Simulation summary

## rhombohedral Sr₂N in R3̄m, (112̄0) facet, 9.5 Å film
PBE results
work function: 2.18 eV

## TlSe-type TlInS2 in I4/mcm, (100) surface, 11.6 Å film
PBEsol results
theoretical direct gap E_g,dir: 0.949 eV
expt.: bulk TlInS2 (monoclinic layered, C2/c): smallest direct gap 2.28 eV (300 K, optical measurements)

## tetragonal Ni₂B in I4/mcm, Cu_Ni defect, 1 in 16
r2SCAN results
lattice parameter along the a axis: 4.941 angstrom
c-axis lattice parameter: 4.217 angstrom
⟨d_NN⟩ (dopant site, 15-fold coordination): 2.463 angstrom
atomic volume change ΔΩ/Ω_0: 0.569 %

## orthorhombic Ga₂AlSb₃ in Imm2, (0 1 0) facet, 19.5 Å film
PBEsol results
mean NN distance: 2.644 angstrom
film thickness (nucleus to nucleus): 17.91 angstrom
minimum atomic pair distance r_min: 2.621 angstrom

## tetragonal BaCdSbF in P4/nmm, (1 0 0) facet, 4.6 Å film
rev-vdW-DF2 results
remark: doubtful: it includes the strain energy of another functional's geometry
E_surf: 0.58 J/m^2

## tetragonal FeCr₂S₄ in I4₁/amd
HSE06 results
largest atomic spin magnetic moment: 3.235 μ_B
expt.: FeCr2S4 (Fd-3m): ordered moment 3.69 μB (for Fe, at 4 K, by neutron diffraction, on a powder)

## Mn2PAsS6 in Cm, sheet, 1 layer
PBE+D2 results
remark: doubtful
E_vac − E_CBM: 4.63 eV

## rhombohedral BiSbSeTe₂ in R3m, nanosheet, 2 layers
PBE+D3(BJ) results
remark: doubtful
E_vac − E_CBM: 4.53 eV